DFT results

rSCAN gives In2PSb (space group R-3m) a DOS near EF (about ±0.2 eV) of 0.453 states/eV per atom and a mean Fermi speed of 8.062 10⁵ m/s.
DFT-r2SCAN gives LiKTa2O6 (lithium potassium tantalum oxide) (space group R3) (remark: doubtful: it includes the strain energy of another functional's geometry) an enthalpy of formation of -2.86 eV per atom.
DFT-r2SCAN predicts that TiP2S6 (space group Fdd2) has an enthalpy of formation of -0.73 eV per atom.
DFT-PBEsol predicts that YAlTaNbO8 (space group P2) (+2% uniaxial strain along [010]) has a me* of 4.67 m_e.
DFT (LDA) predicts that gallium monoarsenide has a calculated Eg (direct) of 0.490 eV. Experiment gives it a band gap of 1.43 eV (zincblende).
HSE06@PBE gives demicheleite-(Br) (bismuth thiobromide) (+3% biaxial strain in the (100) plane, other dimensions held) a calculated Eg (direct) of 2.696 eV. When BiSBr (Pnma) is measured, the smallest direct gap is 1.97 eV (nanostructure, diffuse reflectance).
DFT-PBE gives scandium monoarsenide (space group Fm-3m) (on the lattice of ScSb) (remark: without LO-TO splitting) a maximum zone-center phonon frequency (no LO-TO splitting) of 125 cm⁻¹.
HSE06@PBE gives rock-salt NaBr (space group Fm-3m) a calculated band gap of 5.17 eV. In experiments on NaBr (Fm-3m), the band gap is 7.1 eV.